Simulation summary

Formula & Space group & Theory & Remark & Highest-frequency Γ mode without LO–TO splitting [cm^-1] & experiment \\
\hline
Y2BiScO6 & R-3 & r2SCAN & without LO-TO splitting & 606 & - \\
MgO$_{6}$Tb$_{2}$Zr & P2$_{1}$/c & r2SCANh & without LO-TO splitting & 694 & - \\
GdTaO$_{4}$ (gadolinium tantalate) & C2/c & r2SCAN & without LO-TO splitting & 820 & - \\
Gd$_{2}$HfMgO$_{6}$ & Ibca & r2SCAN & without LO-TO splitting & 664 & - \\
orthorhombic lanthanum lutetium oxide & - & HSE06 & without LO-TO splitting & 632 & - \\
monoclinic Gd$_{2}$MoO$_{6}$ & - & r2SCAN & without LO-TO splitting & 867 & - \\
Sc$_{2}$O$_{3}$ (scandium oxide) & R$\bar{3}$c & HSE06 & without LO-TO splitting & 655 & Sc2O3 (Ia-3): highest zone-centre phonon = 669 cm⁻¹ (powder, Raman) \\
M'-YTaO4 & P2/c & r2SCAN & without LO-TO splitting & 811 & highest zone-centre phonon = 818 cm⁻¹ (M' (modified monoclinic), powder, Raman-active modes only, Raman spectroscopy) \\